First-principles data

monoclinic sodium aluminum hexafluoride by r²SCAN -> ΔE$_{f}$ -3.4 eV/atom; vs experiment: formation enthalpy = -3312.1 kJ/mol (monoclinic, 298 K)
TlSe-type TlInS2 in I4/mcm by r²SCAN -> ΔE$_{f}$ -0.7 eV/atom
monoclinic Lu$_{4}$N$_{2}$Se$_{3}$ in C2/m by r²SCAN+rVV10 -> ΔE$_{f}$ -2.1 eV/atom
RaPd2Ge in R-3m by r²SCAN -> ΔE$_{f}$ -0.6 eV/atom
NaTlI in Cmcm by r²SCAN+rVV10 -> ΔE$_{f}$ -0.9 eV/atom
cubic Li$_{2}$MgSb in F-43m by r²SCAN -> ΔE$_{f}$ -0.4 eV/atom
Ba3TaCuAs4 in P212121 by HSE06 -> ΔE$_{f}$ -1.0 eV/atom
B2 PdCu in Pm-3m by r²SCAN -> ΔE$_{f}$ -0.1 eV/atom; vs experiment: formation enthalpy = -25.3 kJ/mol
Pb2GeSe3 in P-3m1 by r²SCAN+rVV10 -> ΔE$_{f}$ -0.5 eV/atom
K3VO3S in P21/m by r²SCAN+rVV10 -> ΔE$_{f}$ -2.2 eV/atom
NaGe3TaO9 in P-6c2 by r²SCAN+rVV10 -> ΔE$_{f}$ -2.2 eV/atom
cubic RbLiSiF$_{6}$ in F-43m by r²SCAN -> ΔE$_{f}$ -3.3 eV/atom